r²SCAN run on 6H-ZnS (P63mc), Al substituting for Zn (site 2 of 3), 1 in 18 finished: lattice parameter along the a axis = 3.825 Å, unit-cell edge length c = 18.70 Å, average distance from the dopant site to its 4 nearest neighbors = 2.278 Å, relative variation of the volume per atom = 1.097 %
PET-OMAD-S (machine-learned potential) run on PtPdTe2 (R3m) finished: bulk modulus B = 73 GPa
PBE0@PBE run on ordered Ga0.5Al0.5N (P4/mmm), (110) slab, film 14.5 angstroms in thickness finished: computed energy gap = 2.67 eV
LDA run on monoclinic KO3Cl finished: ΔE_f = -1.00 eV atom⁻¹ [expt.: formation enthalpy = -0.825 eV/atom (single crystal, 298 K)]
mBJ run on Zr2LaNaO6 (Imm2) (remark: doubtful) finished: directionally averaged hole effective mass (harmonic mean) = 2.304 m₀
MACE-MPA-0 (machine-learned potential) run on FeSi2 (Fm-3m), (111) slab, film 9.3 angstroms in thickness finished: surface energy per unit area = 1.17 J/m^2
PBEsol run on NbAs2 (C2/m), (110) slab, film 12.4 angstroms in thickness finished: work function = 4.96 eV
PBE run on Ti2NbHf2C5 (Imm2) finished: DOS near E_F (about ±0.4 eV) = 0.221 states/eV per atom
LDA run on InYN2 (Cmmm), point defect C_N (site 3 of 4), C doping level: 6.25% finished: cell spin magnetic moment = 0.931 Bohr magnetons, maximum atom-resolved spin moment = 0.273 Bohr magnetons
PBE run on ZnCdMg2O4 (R3m) finished: directionally averaged hole effective mass (harmonic mean) = 1.173 m₀, Voigt–Reuss–Hill shear modulus = 70.61 GPa, polycrystalline Young's modulus (Hill) = 182.5 GPa, single-crystal elastic constant C11 = 247.8 GPa, single-crystal elastic constant C12 = 97.75 GPa
PBE run on CaV2O6 (C2/m), (110) surface, 13.7 Å film (remark: doubtful: it includes the strain energy of another functional's geometry) finished: surface energy per unit area = 0.44 J/m^2
PBEsol run on WNbTa2C4 (P3m1), point defect Zr_Ta (site 2 of 2), site fraction 1/8 finished: energy of substitution = -0.27 eV
HSE06 run on ordered AlP0.5Sb0.5 (R3m), (11-20) slab, film 10.3 angstroms in thickness finished: computed energy gap = 0.95 eV
PET-OMat-S (machine-learned potential) run on SnCs2GeCl6 (P4/mmm) finished: Voigt–Reuss–Hill shear modulus = 11.07 GPa, polycrystalline Young's modulus (Hill) = 28.79 GPa, single-crystal elastic constant C11 = 50.66 GPa, single-crystal elastic constant C12 = 10.60 GPa, single-crystal elastic constant C13 = 10.87 GPa, single-crystal elastic constant C33 = 50.18 GPa
r²SCAN run on WTiO4 (Imm2), (100) surface, 8.0 Å film (remark: doubtful: it includes the strain energy of another functional's geometry) finished: surface energy per unit area = 0.58 J/m^2
CHGNet 0.3.0 (machine-learned potential) run on Ti2ZrC3 (P-3m1), (10-10) slab, film 8.2 angstroms in thickness finished: surface energy per unit area = 2.79 J/m^2
r²SCAN run on Rb2Au2I5Cl (Cm) finished: directionally averaged hole effective mass (harmonic mean) = 0.331 m₀, enthalpy of mixing ΔH_mix from the C2/m end members RbAuI3 and RbAuCl3 = 3.781 meV atom⁻¹
PBE0@PBE run on Si2N2O (Cmc21), (010) slab, film 11.1 angstroms in thickness finished: computed energy gap = 5.25 eV
LAK run on B3NP2 (Imm2), (100) slab, film 9.0 angstroms in thickness finished: computed E_g^dir = 1.923 eV
HSE06 run on rock-salt CaTe (Fm-3m), (001) surface, 18.9 Å film finished: computed energy gap = 2.41 eV [expt.: bulk CaTe (Fm-3m): optical gap = 4.1 eV]
PET-MAD-S 1.6+D3(BJ) (machine-learned potential) run on InGa5P3As3 (Cm) finished: Voigt–Reuss–Hill shear modulus = 41.81 GPa, polycrystalline Young's modulus (Hill) = 104.6 GPa, Poisson's ratio (Voigt–Reuss–Hill average) = 0.251, theoretical Vickers hardness (H_v, empirical model) = 6.314 GPa
r²SCAN run on CaF2 (Fm-3m), (111) slab, film 6.2 angstroms in thickness finished: ionization potential = 8.47 eV [expt.: CaF2 (Fm-3m): ionisation energy = 11.96 eV (printed as work function, counted from valence band top)]
PW91 run on HfRuB (P-62m) (remark: doubtful: the average over energy may be far from the value at the Fermi level itself, and can even change the other way) finished: DOS near E_F (about ±0.4 eV) = 0.249 states/eV per atom
PBE run on RuCo (P4/mmm) finished: volume per atom = 12.2 Å^3/atom
r²SCAN run on ordered GaTe0.5Se0.5 (Cm), 2D sheet, 1 ML (remark: doubtful) finished: ionization potential = 5.56 eV
PBEsol run on Zn5CdSe3Te3 (P3m1) finished: lattice parameter along the a axis = 4.170 Å, unit-cell edge length c = 20.73 Å
PBE+D3(BJ) run on ordered Cd0.5Hg0.5I2 (P-4m2), point defect Hg_Cd^{×}, 24-atom simulation cell, with respect to the elemental phases finished: ΔE_f = 0.83 eV
PBEsol run on GaZnNi2 (P4/mmm), (110) slab, film 6.1 angstroms in thickness finished: work function = 4.87 eV
LAK run on zinc-blende AlAs (F-43m) finished: highest phonon frequency at q = 0 for the cell used in the calculation = 392.8 cm-1
LAK run on TiNb2HfSi4 (R3m), point defect V_Si^{×} (next to 3 Hf and 3 Ti), 32-atom simulation cell, with respect to the elemental phases (remark: doubtful: it includes the strain energy of another functional's geometry) finished: ΔE_f = 1.58 eV
PBE+D3(BJ) run on SnCdS3 (R3m), 2D sheet, 1 ML finished: ΔE_f = -0.35 eV atom⁻¹
PBEsol run on NiSrO2 (Cmcm), (001) slab, film 7.4 angstroms in thickness finished: maximum atom-resolved spin moment = 1.135 Bohr magnetons